{"formula": "La2MgPb", "sg": "Fm-3m, no. 225", "xc": "HSE06", "calculated energy gap [eV]": 0.00}
{"formula": "KNaTe", "sg": "P4/nmm, no. 129", "xc": "PBEsol", "mean atomic volume [A^3/atom]": 34.1, "experiment": "KNaTe (Pnma): volume 33.78 Å³/atom (diffraction)"}
{"formula": "Ag2AlGaO4", "sg": "R-3m", "case": "1 + 1 superlattice", "xc": "MACE-MPA-0 (machine-learned potential)", "elastic stiffness constant C44 [GPa]": 28.80, "VRH Poisson's ratio": 0.317}
{"formula": "ordered CaZn0.5Cd0.5P", "sg": "Cm, no. 8", "case": "1/1 SL", "xc": "PBEsol", "B0 [GPa]": 60}
{"formula": "alpha-SnO", "xc": "r2SCAN+D3(BJ)", "cell length a [Å]": 3.800, "unit cell dimension c [Å]": 4.769, "crystallographic density Dx [g cm⁻³]": 6.497, "mean nearest-neighbour distance [Å]": 2.221, "mean nearest-neighbour (NN) distance of tin for a coordination number of 4 [Å]": 2.221, "experiment": "a = 3.793 Å (litharge type (B10)), density 6.4 g/cm³ (tetragonal, PbO (red) type, X-ray)"}
{"formula": "ZrTiIr", "sg": "Imma, no. 74", "xc": "GAM", "mean atomic volume [A^3/atom]": 17.6}
{"formula": "NiZnGa", "sg": "P42/mmc, no. 131", "xc": "SCAN+rVV10", "R(589 nm) [%]": 39.98, "n at 589 nm": 1.653, "imaginary refractive index (589 nm)": 1.994, "n at 193 nm": 1.184, "imaginary refractive index (193 nm)": 2.121}
{"formula": "BaTaO3", "sg": "Pm-3m", "xc": "HSE03", "DOS within ~0.4 eV of EF [states/eV per atom]": 0.212}